Computed values

With GGA-PBEsol, we obtain for NiSnPF (P4/mmm) a computed band gap of 0.00 eV.

Calculations on InSnO3Br (Pmmm) (+1.6% biaxial strain in the (001) plane) with GGA-PBEsol yield an energy relative to the unstrained cell of 6.880 meV/atom and a mean in-plane stress, positive in tension of 4.327 GPa.

Calculations on CoZrP (F-43m) with TASK yield a computed band gap of 1.58 eV.

Calculations on ordered In0.5Al0.5N (P3m1) (with the lattice vectors of GaAlN2) with GGA-PBE yield a mean distance to the nearest neighbour of 1.866 Å and a mean distance from the In site to its 4 nearest neighbours of 2.028 Å.

Calculations on ordered AlP0.4As0.6 (Cm) with PBE0@PBE yield a computed band gap of 2.73 eV.

Calculations on cubic BaZrO3 (Pm-3m) with HSE06@PBE yield a computed smallest direct gap of 5.256 eV. Experiment gives BaZrO3 (Pm-3m) a smallest direct gap of 4.86 eV (cubic perovskite, UV-visible transmittance).

With GGA-PBEsol, we obtain for Au2Mn (I4/mmm) (ε_biax = +1.6% in the (001) plane) a volume of 16.3 Å³ per atom.

Calculations on löllingite-type RuAs2 (ε_biax = +2.4% in the (001) plane) with GGA-PBEsol yield a lattice constant a of 5.562 Å, a lattice constant b of 6.319 Å, a lattice constant c of 2.932 Å, a density of 8.087 g/cm³, a mean distance to the nearest neighbour of 2.490 Å and a shortest distance from As to its first shell of neighbours of 2.490 Å. Experimentally, RuAs2 (Pnnm) has a = 5.428, b = 6.183, c = 2.969 Å (diffraction, on the paper's own axes). Experimentally, unstrained RuAs2 (marcasite, Pnnm) has a density of 8.25 g/cm³ (from X-ray cell).

Calculations on a freestanding sheet of Ti2HfSe6 with GGA-PBEsol yield a density of states within about 0.2 eV of the Fermi level of 0.235 states/eV per atom and a mean in-plane Young's modulus of the sheet of 61.95 N/m.

With GGA-PBE, we obtain for InGaPSb (Pmm2) (+2% equibiaxial strain in (001), other strain components zero) a mean distance to the nearest neighbour of 2.596 Å, a shortest distance from Ga to its first shell of neighbours of 2.524 Å and a longest distance from Ga to its first shell of neighbours of 2.692 Å.

Calculations on Mo2Ba3O7 (I4/mmm) (ε_biax = -2% in the (110) plane) with PET-OMAD-S (machine-learned potential) yield an energy relative to the unstrained cell of 8.970 meV/atom and a mean in-plane stress, positive in tension of -5.175 GPa.

Calculations on AgSc2KO4 (C2/m) ([100] axis strained uniaxially by -1.5%) with GGA-PBEsol yield a computed smallest direct gap of 2.681 eV.

Calculations on TaMnC (I-4m2) with r²SCAN (remark: not the ground state; doubtful: it includes the strain energy of another functional's geometry) yield a formation energy of -0.15 eV per atom.

With r2SCAN+rVV10, we obtain for OsCrO6 (P4/mbm) (remark: doubtful: it includes the strain energy of another functional's geometry) a formation energy of -1.17 eV per atom.

With PET-OMat-S (machine-learned potential), we obtain for NiPtGe (I-4m2) an elastic constant C44 of 42.57 GPa and a Poisson's ratio (Hill average) of 0.403.

Calculations on BiMn (P6_3/mmc) with GGA-PBE yield a density of 9.524 g/cm³, a mean distance to the nearest neighbour of 2.868 Å, a lattice constant a of 4.306 Å, a lattice constant c of 5.731 Å and a mean distance from the Bi site to its 6 nearest neighbours of 2.869 Å. Experiment gives BiMn (P63/mmc) a density of 8.8 g/cm³ (hexagonal) and a = 4.3, c = 6.112 Å (NiAs type).